Calculated properties

We ran optB88-vdW on NbRu5Ge4 (space group #123) and found that its N(E) within ~0.2 eV of EF is 0.460 states/eV per atom.
When PtAgCuAl (space group Pmmm) is calculated with PET-OMat-S (machine-learned potential), the V/N is 14.7 Å³/atom.
We ran r2SCAN+D3(BJ) on C4H4N6S2 (space group #15) (P = 4 GPa) and found that its directional harmonic mean hole mass ⟨1/mh*⟩⁻¹ is 2.104 m0.
When Ru3CoNiAl5 (space group P4mm) (at 8 GPa) is calculated with PBEsol, the N(E) within ~0.2 eV of EF is 0.543 states/eV per atom.
When Pt5Ni4Cu (space group P4/mmm) is calculated with PBEsol+DMFT, the calculated E_gap is 0.00 eV.
When β-cobalt is calculated with HISS, the N(E) within ~0.2 eV of EF is 0.426 states/eV per atom, the spin polarization P close to the Fermi level is -57.99 % and the largest local spin magnetic moment μ_spin is 1.945 Bohr magnetons. When Co (cubic close-packed (fcc), nanocrystalline, Fm-3m) is measured, the ordered moment is 1.8 μB (film, 21.6 nm, for Co, 300 K, SQUID magnetometry).
We ran HSE06 on CsKSe (space group #129) (at the lattice parameters of CsTlSe) and found that its ⟨dNN⟩ is 3.362 Å and its average K-site bond length (12 nearest neighbors) is 3.683 Å.
We ran r2SCAN on TiWPt2Al4 (space group Pmm2) (-2% biaxial strain in the (001) plane) and found that its cell parameter a is 3.786 Å, its b lattice parameter is 3.936 Å, its c-axis lattice parameter is 7.951 Å, its calculated density is 10.23 g/cm3, its ⟨dNN⟩ is 2.650 Å and its shortest bond length from Pt to its first coordination sphere is 2.603 Å.
We ran MACE-MPA-0 (machine-learned potential) on FeRh4ZnIn2 (space group P4/mmm) and found that its formation enthalpy is -0.34 eV atom⁻¹.
We ran HSE06 on Ag2BiGaSe4 (space group P-1) (C2/m order) (remark: doubtful: the cells may differ in a second way, such as a distortion that only some of them made, so their differences needn't come from the stated change) and found that its calculated E_gap is 0.00 eV.
We ran MS1 on Pb2TiBiSe6 (space group #148) ((0001) biaxial strain, ε = -3%) and found that its N(E) within ~0.2 eV of EF is 0.432 states/eV per atom.
When TaV4W5 (space group P4/mmm) is calculated with r2SCAN, the bulk modulus B is 257 GPa.
When WMoRu5Ag (space group #38) ((001) biaxial strain, ε = +1.6%) is calculated with WC (remark: doubtful: the average over energy may be far from the value at the Fermi level itself, and can even change the other way), the N(E) within ~0.2 eV of EF is 0.837 states/eV per atom.
We ran PBEsol on Hf2PdNi3Al2 (space group #156) (uniaxial [11-20] strain of -1%) and found that its N(E) within ~0.2 eV of EF is 0.595 states/eV per atom, its E(ε) − E(0) is 0.904 meV per atom and its longitudinal stress in uniaxial tension (+) or compression (−) is -1.838 GPa.
When YIn3B4O12 (space group #155) (P = 16 GPa) is calculated with GW (G0W0 from r2SCAN), the calculated direct gap Eg,dir is 6.675 eV.
When Al3B2P3As2 (space group #160) is calculated with PBEsol, the formation enthalpy is -0.18 eV atom⁻¹.
When HfTa2Ge2 (space group #127) (uniaxial [110] strain of -2%) is calculated with r2SCAN, the V/N is 16.9 Å³/atom.
We ran GW (G0W0 from PBEsol) on Ag2HgSiS4 (space group #31) ((001) biaxial strain, ε = -3%) and found that its calculated E_gap is 1.33 eV.
We ran r2SCAN on Ca4As2HBr (space group #160) (R3m-type order, 30% pairs of dissimilar atoms) and found that its N(E) within ~0.4 eV of EF is 0.377 states/eV per atom.
When Pt2NiCuAl6 (space group #38) is calculated with PET-OMat-S (machine-learned potential) (remark: without LO-TO splitting), the maximum zone-center phonon frequency (no LO-TO splitting) is 392 cm-1.
When C8H6N2S6 (space group #14) (P = 1 GPa) is calculated with LDA, the directional harmonic mean hole mass ⟨1/mh*⟩⁻¹ is 0.986 m0.
When sulfur (space group #154) is calculated with RS-DDH, the calculated E_gap is 3.81 eV. In the lab, S (native sulfur, Fddd) shows a band gap of 2.6 eV (approximate).
When Ca3RuS6 (space group #167) is calculated with PBEsol+DMFT, the largest lasting magnetic moment of any d shell in the paramagnetic regime is 0.286 Bohr magnetons, the highest instantaneous on-site magnetic moment of the d electrons is 1.533 Bohr magnetons and the effective mass enhancement is 1.123.
When Ag2SnSSe2 (space group Cmc21) is calculated with r2SCAN, the V/N is 26.6 Å³/atom.